When orthorhombic Ti₃Nb₂Ru₃ (Cmmm, No. 65) is calculated with PET-OMat-S (machine-learned potential), the volume per atom is 15.7 A^3/atom.
When tetragonal NaAlSi (P4/nmm, No. 129) is calculated with DFT-LDA, the volume per atom is 19.9 A^3/atom. Experiment gives it a volume of 21.03 Å³/atom (diffraction).
We ran r2SCAN meta-GGA on tetragonal HfZrO₄ (I4₁/a, No. 88) (-0.5% biaxial strain in the (001) plane) and found that its volume per atom is 11.0 A^3/atom.
When tetragonal Cs₂CdGeO₄ (I-4, No. 82) is calculated with MACE-MPA-0 (machine-learned potential), the volume per atom is 20.6 A^3/atom.
We ran HSE06+D3 on dimorphite (As₄S₃) (+0.5% biaxial strain in the (001) plane) and found that its volume per atom is 29.0 A^3/atom. In experiments on unstrained As4S3 (Pnma), the volume is 26.08 Å³/atom (diffraction).
When triclinic AlAsSSe₃ (P1, No. 1) is calculated with PET-MAD-S 1.6 (machine-learned potential), the volume per atom is 26.9 A^3/atom.
We ran PET-OMat-S (machine-learned potential) on rhombohedral ZnIn₄P₄Se (R3m, No. 160) (+1.6% biaxial strain in the (0001) plane) and found that its volume per atom is 26.6 A^3/atom.
When LaYNi4Si4 (Cmmm) is calculated with HISS, the volume per atom is 15.3 A^3/atom.
When triclinic SrCa₅Ir₂O₁₂ (P1, No. 1) is calculated with SevenNet-l3i5 (machine-learned potential), the volume per atom is 14.6 A^3/atom.
When Fe2P2O7 (C2/m) (+0.5% uniaxial strain along [010]) is calculated with MACE-MPA-0 (machine-learned potential) (remark: doubtful: it relaxed to a cell whose proportions differ from the given one's by over 8%), the volume per atom is 11.5 A^3/atom. Experimentally, unstrained Fe2P2O7 (P21/c) has a volume of 10.37 Å³/atom (296 K, diffraction).
When orthorhombic TiWMoCo (Imm2, No. 44) (+0.5% uniaxial strain along [010]) is calculated with DFT (PBEsol), the volume per atom is 14.3 A^3/atom.
When tetragonal CdSc₂Zr (P4/mmm, No. 123) (+2.25% biaxial strain in the (001) plane) is calculated with DFT (PBEsol), the volume per atom is 22.2 A^3/atom.